DFT results

1. WV3O8 (space group P2/m): PET-OMat-S (machine-learned potential) (remark: doubtful: it relaxed to a cell whose proportions differ from the given one's by over 8%; without LO-TO splitting) highest zone-center phonon frequency 833 cm⁻¹
2. Cs2PtC6N6 (space group P-31m): PBEsol (remark: without LO-TO splitting) highest zone-center phonon frequency 2253 cm⁻¹
3. rhombohedral N3 Sc1 W1 (space group R3c): vdW-DF3-opt1 (remark: without LO-TO splitting) highest zone-center phonon frequency 940 cm⁻¹
4. tetragonal K2 O4 U1 (space group I4/mmm), biaxially strained by +2% in the (100) plane: r2SCAN (remark: without LO-TO splitting) highest zone-center phonon frequency 679 cm⁻¹
5. MgAg2SnS4 (space group I-42m): PET-OMAD-S (machine-learned potential) (remark: without LO-TO splitting) highest zone-center phonon frequency 337 cm⁻¹
6. tetragonal Ag1 Rh8 (space group I4/mmm): PBEsol (remark: without LO-TO splitting) highest zone-center phonon frequency 241 cm⁻¹
7. trigonal Nb2 S7 Te1 W2 (space group P3m1): GFN1-xTB (tight binding) (remark: without LO-TO splitting) highest zone-center phonon frequency 453 cm⁻¹
8. tetragonal Al1 In5 Zr4 (space group P4/mmm): PET-OMAD-S (machine-learned potential) (remark: without LO-TO splitting) highest zone-center phonon frequency 314 cm⁻¹
9. Sc3Sb2Se (space group Immm): PBEsol (remark: without LO-TO splitting) highest zone-center phonon frequency 249 cm⁻¹
10. Cu2AlF5 (space group Immm): PET-MAD-S 1.6 (machine-learned potential) (remark: without LO-TO splitting) highest zone-center phonon frequency 704 cm⁻¹
11. hexagonal Na1 Nb1 O2 (space group P-6m2): HISS+SOC (remark: without LO-TO splitting) highest zone-center phonon frequency 668 cm⁻¹
12. hexagonal Ag1 Zn5 (space group P-62m): PBEsol (remark: without LO-TO splitting) highest zone-center phonon frequency 216 cm⁻¹
13. tetragonal Ag5 Cu3 (space group I4mm): EAM (force field) (remark: without LO-TO splitting) highest zone-center phonon frequency 212 cm⁻¹
14. β-Li3PO4: PBEsol (remark: without LO-TO splitting) highest zone-center phonon frequency 1025 cm⁻¹ [experiment: highest zone-centre phonon 1093 cm⁻¹ (powder, infrared absorption)]
15. monoclinic Bi1 S4 Tl2 Y1 (space group P2/m): PET-OMAD-S (machine-learned potential) (remark: without LO-TO splitting) highest zone-center phonon frequency 259 cm⁻¹
16. orthorhombic Cr5 Nb1 (space group Cmmm): PET-OMat-S (machine-learned potential) (remark: without LO-TO splitting) highest zone-center phonon frequency 328 cm⁻¹
17. S2 Zr1, 2D sheet: PBEsol (remark: without LO-TO splitting) highest zone-center phonon frequency 342 cm⁻¹
18. tetragonal Ir8 Mo1 (space group I4/mmm): SevenNet-0 (machine-learned potential) (remark: without LO-TO splitting) highest zone-center phonon frequency 182 cm⁻¹
19. orthorhombic Al3 Ir2 Pt1 (space group Cmmm): PBEsol (remark: without LO-TO splitting) highest zone-center phonon frequency 342 cm⁻¹
20. Ba2Mg4InSn3 (space group P-4m2): PET-OMat-S (machine-learned potential) (remark: without LO-TO splitting) highest zone-center phonon frequency 248 cm⁻¹
21. ScPtCuGa (space group F-43m): PET-OMat-S (machine-learned potential) (remark: without LO-TO splitting) highest zone-center phonon frequency 238 cm⁻¹
22. monoclinic Ni1 Rh2 (space group C2/m): SevenNet-0 (machine-learned potential) (remark: without LO-TO splitting) highest zone-center phonon frequency 241 cm⁻¹
23. orthorhombic La1 Pb1 Zr2 (space group Cmcm): MACE-MPA-0 (machine-learned potential) (remark: without LO-TO splitting) highest zone-center phonon frequency 171 cm⁻¹
24. tetragonal Au1 Ge1 Li1 Zn2 (space group I4mm): r2SCAN (remark: without LO-TO splitting) highest zone-center phonon frequency 232 cm⁻¹